First-principles data

formula & symmetry & case & functional & remark & calculated E$_g$ [eV] & measured \\
\hline
ZrSiN2F2 & - & (010) film, about 7 Å thick (on the ordered crystal's own axes), with Br for the outermost F & GGA-PBEsol & - & 2.76 & - \\
ordered In$_{0.5}$Al$_{0.5}$P & #156 & - & r²SCAN & - & 1.79 & In0.5Al0.5P (alloy, F-43m): smallest direct gap 2.69 eV (film, 5 K) \\
Sr$_2$OS & #166 & (11-20) surface plane, 7.9 Å slab & DFT-LDA & - & 2.45 & - \\
ScBiSb2Se3Te3 & Pm & sheet, 2 layers & HSE & - & 0.59 & - \\
InGa$_2$P$_2$As & #44 & - & PW91 & - & 0.40 & - \\
MgZn$_2$Te$_3$ & #44 & (100) surface plane, 10.9 Å slab & HSE06@PBE & - & 2.70 & - \\
ordered Hf$_{0.25}$Zr$_{0.25}$Ti$_{0.5}$Si$_2$ & #8 & - & GGA-PBEsol & - & 0.00 & - \\
YIn3N4 & R-3m & - & PW91 & - & 0.39 & - \\
Ag & - & (0001) film, approximately 7 Å thick & r²SCAN+rVV10 & - & 0.00 & - \\
Ag2GeS3 & Cmc21 & (100) surface, 17.5 Å film & GGA-PBEsol & - & 0.89 & bulk Ag2GeS3 (Cmc21): band gap 2.04 eV (powder, UV-vis diffuse reflectance) \\
MgZn3O4 & P3m1 & (11-20) surface, 6.5 Å film & HSE06@PBE & - & 3.56 & MgZn3O4 (alloy, P63mc): band gap 3.83 eV (film, optical absorption) \\
TiO$_2$ & #180 & (10-11) surface plane, 3.9 Å slab & GGA-PBEsol & - & 2.67 & bulk TiO2 (phase not stated): band gap 3.03 eV (0 K, direct) \\
InAs & - & (110) film, t ≈ 9 Å, outermost As atoms replaced with N & HSE06@PBE & doubtful: the gap is so narrow that the bands may be crossed or inverted & 0.09 & - \\
Al3PSb2 & Cm & - & HSE06@PBE & - & 1.33 & - \\
HfPtS$_4$ & #10 & sheet, 2L & LDA (VWN) & doubtful: the cells may differ in a second way, such as a distortion that only some of them made, so their differences needn't come from the stated change & 0.93 & - \\
ordered SnS$_{0.5}$Se$_{1.5}$ & #10 & - & LAK & - & 1.13 & - \\
rhombohedral perovskite KNbO$_3$ & - & - & GGA-PBEsol & - & 2.42 & - \\
2H-ScCuO$_2$ & - & (11-20) surface plane, 4.9 Å slab & r²SCAN+D3(BJ) & - & 2.27 & bulk ScCuO2 (phase not stated): band gap 3.5 eV \\
ordered W$_{0.5}$Mo$_{0.5}$STe & #8 & - & PBE0@PBE & - & 1.60 & - \\
MoN & P63/mmc & (10-10) surface, 7.4 Å film & GGA-PBEsol & - & 0.00 & bulk MoN (phase not stated): band gap 0 eV (a metal, no gap) \\
ZnTe & - & - & PBE+D3(BJ) & - & 1.34 & band gap 2.26 eV (298 K) \\
antifluorite potassium hexachloroplatinate(IV) & - & (111) slab, 5.8-Å-thick slab & GGA-PBE & - & 2.13 & - \\
Tl$_3$VSe$_2$S$_2$ & #42 & - & GW (G0W0 from PBE) & - & 2.36 & - \\
AuBi$_2$ & #225 & - & PW91 & - & 0.00 & - \\
Al$_6$SbP$_2$As$_3$ & #157 & - & GGA-PBEsol & - & 1.56 & - \\
ordered Mg$_{0.5}$Zn$_{0.5}$O & #8 & - & PBE+D3 & - & 1.87 & Mg0.5Zn0.5O (alloy): band gap 4.5 eV (film, metastable solid solution) \\
ZrTiGe2 & Amm2 & (010) surface, 3.9 Å film & GGA-PBEsol & - & 0.00 & - \\
strontium palladium zinc silicide (Sr2PdZnSi6) & Cm & (010) face, film 6.6 angstroms in thickness & WC & - & 0.00 & - \\
cinnabar HgTe & - & (10-10) surface plane, 10.4 Å slab & HSE06@PBE & - & 0.93 & bulk HgTe (zincblende, F-43m): band gap 0.0 eV (298 K, zero-gap, direct) \\
wurtzite InP & P63mc & (10-10) surface, 10.9 Å film & HSE06@PBE & - & 1.54 & InP (P63mc): band gap 1.42 eV (nanostructure, 300 K, photoluminescence) \\
bcc Mg & - & - & PW91 & - & 0.00 & Mg (P63/mmc): band gap 0 eV (a metal, no gap) \\
ordered In$_{0.75}$Ga$_{0.25}$Te & #2 & (010) surface plane, 13.9 Å slab & r²SCAN & - & 0.00 & - \\